How well do first-principles methods describe Mn(SCN)2 (C2/m)?

Curie-Weiss temperature: calculated: DFT (r2SCAN) -212 K | experiment: -115 K (from the magnetic susceptibility, on a powder)